{"formula": "TeSe", "sg": "P1", "case": "uniaxial strain ∥ [100]: -1%", "experimental value": "unstrained Se0.5Te0.5 (alloy, P3121): optical gap = 0.75 eV (approximate, nominal composition, optical absorption)", "xc": "HSE06+D3", "remark": "doubtful: the step to a band edge, which was taken from another method's bands, may not hold here", "calculated smallest direct gap [eV]": 1.532}
{"formula": "copper indium telluride", "sg": "Pmn21", "case": "biaxial ε_∥ = +3%, (001) plane", "experimental value": "unstrained CuInTe2 (I-42d): band gap = 0.95 eV", "xc": "hybrid DFT (HSE06)", "calculated smallest direct gap [eV]": 0.438, "energy relative to the unstrained cell [meV/atom]": 8.940, "mean in-plane stress, positive in tension [GPa]": 1.514}
{"formula": "MgCdZn2S4", "sg": "R3m", "case": "+1.5% biaxial strain in the (0001) plane, other dimensions held", "xc": "TASK", "calculated smallest direct gap [eV]": 3.217}
{"formula": "LaAgRb2Cl6", "sg": "Fm-3m", "case": "biaxial ε_∥ = +0.75%, (110) plane", "xc": "HSE06@PBE", "calculated smallest direct gap [eV]": 5.536}
{"formula": "SnSi4O9", "sg": "C2", "case": "under an applied pressure of 1.5 GPa", "xc": "DFT (PBEsol)", "calculated smallest direct gap [eV]": 3.414}
{"formula": "C10H7I2NO3S", "sg": "P-1", "xc": "DD-RSH-CAM", "calculated smallest direct gap [eV]": 5.022}
{"formula": "Zn7S3Se4", "sg": "Imm2", "xc": "r2SCAN-L", "calculated smallest direct gap [eV]": 1.732}
{"formula": "C6H12N2S4", "sg": "P-1", "case": "under an applied pressure of 1 GPa", "xc": "HSE06+D3(BJ)", "calculated smallest direct gap [eV]": 1.296, "hole mass (harmonic mean over directions) [m_e]": 1.925}
{"formula": "Zn5Hg3S7Se", "sg": "P3m1", "xc": "B1WC", "calculated smallest direct gap [eV]": 1.325}
{"formula": "Na2InGaSe4", "sg": "Amm2", "xc": "DFT (r2SCAN)", "calculated smallest direct gap [eV]": 1.250}
{"formula": "skippenite (Bi2Se2Te)", "sg": "R-3m", "case": "+4.5% biaxial strain in the (11-20) plane", "experimental value": "unstrained Bi2Se2Te (alloy, R-3m): band gap = 0.25 eV (ARPES at 10-80 K)", "xc": "mTASK", "calculated smallest direct gap [eV]": 1.727}
{"formula": "C10H8Br2F2N2Pt", "sg": "P-1", "case": "under an applied pressure of 0.5 GPa", "xc": "DD-RSH-CAM", "calculated smallest direct gap [eV]": 5.211}
{"formula": "3R-copper indium oxide", "case": "applied [1-100]–[11-20] shear of +4.5%", "xc": "HISS", "calculated smallest direct gap [eV]": 3.663, "energy relative to the unstrained cell [meV/atom]": 5.352, "shear stress [GPa]": 2.824}
{"formula": "Zn2Mg3Te5", "sg": "Cm", "case": "at the lattice parameters of Cd3Zn2Te5", "xc": "vdW-DF2", "calculated smallest direct gap [eV]": 1.847}
{"formula": "lead metatantalate", "sg": "P4/mmm", "xc": "hybrid DFT (HSE06)", "calculated smallest direct gap [eV]": 3.857, "shear modulus (Hill average) [GPa]": 99.26, "Young's modulus (Hill average) [GPa]": 259.6, "elastic constant C11 [GPa]": 457.9, "elastic constant C12 [GPa]": 82.90, "elastic constant C13 [GPa]": 134.4}
{"formula": "CdMgCs2P2", "sg": "P-4m2", "xc": "HLE17", "calculated smallest direct gap [eV]": 1.553}
{"formula": "C6H4F4Br2N2", "sg": "P-1", "xc": "HSE06+D3", "calculated smallest direct gap [eV]": 4.838}
{"formula": "Sn3GeS4Se4", "sg": "P2/m", "xc": "evGW0@r2SCAN", "calculated smallest direct gap [eV]": 1.556}
{"formula": "Hf3TiO8", "sg": "Pm-3m", "xc": "HSE06+D3(BJ)", "calculated smallest direct gap [eV]": 3.106}
{"formula": "Y6O6TeS2", "sg": "P-31m", "case": "at the lattice parameters of Sm6O6TeS2", "xc": "hybrid DFT (HSE06)", "calculated smallest direct gap [eV]": 3.029}
{"formula": "InAlW2O8", "sg": "Cm", "xc": "r2SCAN-L", "calculated smallest direct gap [eV]": 1.244}
{"formula": "YLu3O6", "sg": "R-3", "case": "at the lattice parameters of Lu3ScO6", "xc": "hybrid DFT (HSE06)", "calculated smallest direct gap [eV]": 5.742}
{"formula": "α-niobium dioxide", "sg": "I41/a", "case": "applied [001]–[110] shear of +3.6%", "xc": "TASK", "calculated smallest direct gap [eV]": 0.977}
{"formula": "KInBr3", "sg": "R3", "case": "on the lattice of KInCl3", "xc": "hybrid DFT (HSE06)", "calculated smallest direct gap [eV]": 2.163, "hole mass (harmonic mean over directions) [m_e]": 0.883}
{"formula": "scheelite-type CaMoO4", "sg": "I41/a", "experimental value": "band gap = 3.79 eV (tetragonal scheelite, powder, UV-vis diffuse reflectance)", "xc": "evGW0@r2SCAN", "calculated smallest direct gap [eV]": 6.100}
{"formula": "Ga2Zn3CdAg2S8", "sg": "P1", "xc": "HLE17", "calculated smallest direct gap [eV]": 2.522}
{"formula": "Mo4SSe3Te4", "sg": "Cm", "case": "+2.4% shear strain between [010] and [100]", "xc": "HSE06@PBE", "calculated smallest direct gap [eV]": 1.361}
{"formula": "Zn2CdMg3S6", "sg": "Cm", "xc": "evGW@r2SCAN", "calculated smallest direct gap [eV]": 4.480}
{"formula": "CdBaGeS4", "sg": "P21/m", "experimental value": "CdBaGeS4 (orthorhombic, Fdd2): band gap = 2.58 eV", "xc": "hybrid DFT (HSE06)", "calculated smallest direct gap [eV]": 3.097, "median energy of the optical transitions [eV]": 7.080}
{"formula": "Cd5OS4", "sg": "I-4m2", "xc": "hybrid DFT (HSE06)", "calculated smallest direct gap [eV]": 1.749}
{"formula": "scandium oxyorthosilicate", "sg": "Pnma", "xc": "hybrid DFT (HSE06)", "calculated smallest direct gap [eV]": 6.173, "median energy of the optical transitions [eV]": 10.76}
{"formula": "GaAlPAs", "sg": "Pmm2", "case": "at 1.5 GPa", "xc": "PBEsol+SOC", "calculated smallest direct gap [eV]": 1.275}